Crystal; Symmetry; System; lab value; Theory; Remark; Result
rhombohedral Sn3Si4C3Ge4; R3m, no. 160; -; -; r²SCAN+rVV10; -; "lattice parameter along the a axis 3.299 angstrom; cell parameter along the c axis 81.52 angstrom; calculated density 5.155 g/cm³; average nearest-neighbor distance ⟨d_NN⟩ 2.211 angstrom"
tetragonal HfZrTi2O8; I-4, no. 82; -; -; GW (G0W0 from PBE); -; theoretical lowest direct bandgap 5.047 eV
GeBiSbTe4; -; 2D sheet, +1.5% uniaxial strain along the shortest lattice vector; -; DFT (PBE); -; "elastic strain energy 1.181 meV atom⁻¹; uniaxial membrane stress (negative in compression) 1.173 N/m"
orthorhombic FeCoPtNi; Pmmm, no. 47; -; -; DFT (PBE); doubtful: it includes the strain energy of another functional's geometry; formation energy -0.14 eV per atom
trigonal Gd2O2Se; P-3m1, no. 164; -; -; HSE03; -; magnetization M 2.80 μB/atom
SnReSe4; P2/m; -; -; DFT (PBEsol); doubtful: the run may have ended in a false, metastable or unconverged electronic or spin state; magnetization M 0.13 μB/atom
Rb2PbCdF6; P4/mmm; -; -; PET-MAD-S 1.6 (machine-learned potential); -; formation energy -2.69 eV per atom
monoclinic PtPd2IrSi4; Pm, no. 6; -; -; SevenNet-l3i5 (machine-learned potential); -; lowest q = 0 optical phonon frequency ν_opt (minus sign if imaginary) 32.46 cm-1
rhombohedral RuNi3Si4; R3, no. 146; -; -; WC; -; theoretical VBM–CBM gap 0.00 eV
tetragonal SrLaGaO4; I4mm, no. 107; biaxial ε_∥ = -0.75%, (110) plane; -; PBE+D3; -; V/N 13.3 Å3/atom
InGaP2; Pmn21; -2% uniaxial strain along [100]; InGaP2 (alloy, F-43m): electron mass 0.092 m_e (film, optically detected cyclotron resonance); DFT (PBEsol); -; m_e* 0.08 m0
rhombohedral CaAl2ZrO6; R32, no. 155; -; -; DFT (PBEsol); -; "calculated density 4.763 g/cm³; average nearest-neighbor distance ⟨d_NN⟩ 1.932 angstrom; lattice parameter along the a axis 5.208 angstrom; cell parameter along the c axis 12.52 angstrom; average Ca-site bond length (12 nearest neighbors) 2.618 angstrom"
B20 MnSi; P213, no. 198; -; a = 4.56 Å (cubic), density 5.85 g/cm³ (X-ray); DFT (PBEsol); -; "lattice parameter along the a axis 4.485 angstrom; calculated density 6.112 g/cm³; average nearest-neighbor distance ⟨d_NN⟩ 2.268 angstrom"
tetragonal CoCu3; P4/mmm, no. 123; -; -; DFT (PBEsol); -; "lattice parameter along the a axis 2.473 angstrom; cell parameter along the c axis 7.314 angstrom; calculated density 9.262 g/cm³; average nearest-neighbor distance ⟨d_NN⟩ 2.473 angstrom"
tetragonal Zn2Bi; I41/amd, no. 141; -; -; DFT (PBEsol); -; formation energy 0.17 eV per atom
cubic Co2MoAl; Fm-3m, no. 225; -; -; DFT (PBE); -; magnetization M 0.72 μB/atom